Simulation summary

PBE gives the HgGeNAs(11$\bar{2}$0) surface [P3m1] (3.9 Å film) a calculated band gap of 1.6 eV.
PBE+D3(BJ) predicts that a neutral Va$_\text{Sc}$ center in ScNbS$_{2}$Se$_{2}$ [P3m1] (24-atom cell) has a density of states within about 0.4 eV of the Fermi level of 0.652 states/eV per atom.
LDA gives antimony tribromide (SbBr$_{3}$) [C2/m] a volume of 31 Å³ per atom. In the lab, SbBr3 (P212121) shows a volume of 34.39 Å³/atom (diffraction).
PBEsol gives a neutral Va$_\text{Fe}$ center (next to 8 Fe) in Fe$_{5}$Co$_{3}$ [Im$\bar{3}$m] (32-atom cell) a density of states within about 0.4 eV of the Fermi level of 0.678 states/eV per atom, a spin polarisation near the Fermi level of -40.25 %, a net spin moment of the cell of 70.61 μB and a largest spin moment on one atom of 2.734 μB.
PBE+D3(BJ) gives a neutral Se$_\text{Mo}$ center in WMoSe$_{4}$ [P$\bar{6}$m2] (24-atom cell) (remark: doubtful: the moment doesn't fit the electron count, so bands are partly filled on this k-mesh) a net spin moment of the cell of 0.625 μB and a largest spin moment on one atom of 0.208 μB.
r2SCAN predicts that the GaBSb$_{2}$(11$\bar{2}$0) surface [R3m] (6.0 Å film) has an ionization energy of 4.2 eV.
PBE gives the ST12 germanium(001) surface (10.7 Å film, hydrogen-capped) an electron affinity of 4.0 eV.
BLYP predicts that the rock salt scandium monocarbide(001) surface [Fm$\bar{3}$m] (13.9 Å film) has a work function of 3.8 eV.
r2SCAN gives a (110)-oriented slab of sodium selenide (Na$_{2}$Se) (about 10 Å thick, with Ag for the outermost Na) an ionization energy of 5.7 eV.
RPBE+D3 predicts that the (11-20) surface of MgZnSSe [P3m1] (8.1 Å film) has a calculated smallest direct gap of 2.707 eV.
PBEsol predicts that the PbSi$_{2}$Ge$_{3}$(11$\bar{2}$0) surface [P3m1] (6.2 Å film) has a work function of 4.6 eV.
HSE06 gives a freestanding sheet of Bi$_{5}$SbSe$_{9}$ a calculated band gap of 1.2 eV.
SevenNet-0 (machine-learned potential) gives a neutral As$_\text{Tl}$ center (next to 1 As and 3 P) in Tl$_{3}$Al$_{3}$P$_{3}$SbAs$_{2}$ [P31m] (36-atom cell, from the pure elements) a formation energy of -0.1 eV.
PBEsol predicts that a neutral Va$_\text{Si}$ center (site 1 of 5) in Co$_{3}$Ni$_{2}$Si$_{10}$ [C2/m] (45-atom cell) has a density of states within about 0.4 eV of the Fermi level of 0.262 states/eV per atom.
LDA predicts that a neutral H$_\text{i}$ center in MoSSe [P$\bar{6}$m2] (24-atom cell) has a calculated widest gap near the Fermi level of 0.444 eV and a calculated gap between filled and empty levels of 0.000 eV. Experimentally, MoSSe (P3m1) has an optical gap of 1.78 eV (film, 1 layer, 0 K, photoluminescence of the neutral exciton).
RPBE gives Heusler FeCo$_{2}$In [Fm$\bar{3}$m] a mean Fermi velocity of 5.808 10⁵ m/s and a largest spin moment on one atom of 2.814 μB.
r2SCAN gives CsRb$_{3}$As$_{4}$O$_{8}$ [Pm] a mean distance from Rb to its 8 nearest neighbours of 3.090 Å and a mean distance from Cs to its 8 nearest neighbours of 3.104 Å.
r2SCAN predicts that Si$_{3}$GeC$_{2}$ [Pm] has a density of states within about 0.4 eV of the Fermi level of 0.088 states/eV per atom.
LDA predicts that a neutral Y$_\text{Ta}$ center (site 2 of 2) in LaYTa$_{2}$O$_{8}$ [C2] (24-atom cell, from the pure elements) (remark: doubtful) has a formation energy of 4.0 eV.
r²SCANh predicts that an Au$_\text{Pt}$ center in PtS-type platinum(II) oxide (1 in 16) (remark: doubtful: the moment doesn't fit the electron count, so bands are partly filled on this k-mesh) has a calculated widest gap near the Fermi level of 0.292 eV, a calculated gap between filled and empty levels of 0.000 eV, a net spin moment of the cell of 0.750 μB and a largest spin moment on one atom of 0.382 μB. When PtO (phase not stated) is measured, the band gap is 1.3 eV (anodic passive film on the metal).
PET-OMat-S (machine-learned potential) gives TiTa2Co9 [Cmmm] a volume of 12 Å³ per atom.
r2SCAN gives Si substituting for Ge in SrPd2Ge2 [I4/mmm] (1 in 10) a lattice constant a of 4.387 Å, a lattice constant c of 10.27 Å, a mean distance from the doped site to its 5 nearest neighbours of 2.463 Å and a change in volume per atom of -0.721 %.
PBEsol predicts that the rock salt titanium carbide(001) surface [Fm$\bar{3}$m] (8.6 Å film) has a work function of 4.5 eV. Experimentally, it has a work function of 3.8 eV ((001) face, experiment quoted from Oshima et al.).
r2SCAN predicts that a neutral Al vacancy (site 2 of 2) in In2GaAl3P6 [Cm] (36-atom cell) (remark: doubtful: the moment doesn't fit the electron count, so bands are partly filled on this k-mesh) has a net spin moment of the cell of 1.556 μB and a largest spin moment on one atom of 0.259 μB.